Calculated properties

compound & symmetry & system & method & result & measured \\
\hline
Hg$_4$In$_3$Ga$_5$S$_{16}$ (1 1 0) & I-4 & - & r2SCAN & semilocal ionisation potential IP = E$_{vac}$ − E$_V$ 7.08 eV; χ (semilocal DFT) 5.25 eV & - \\
GdPt & Pnma & compare: elements & PBEsol & PBEsol equilibrium volume 21.87 Å^3/atom; E$_f$ (PBEsol) -1.181 eV per atom; PBEsol max. site moment 6.96 Bohr magnetons & volume 22.25 Å³/atom (diffraction), formation enthalpy -218.6 kJ/mol (powder, direct synthesis calorimetry) \\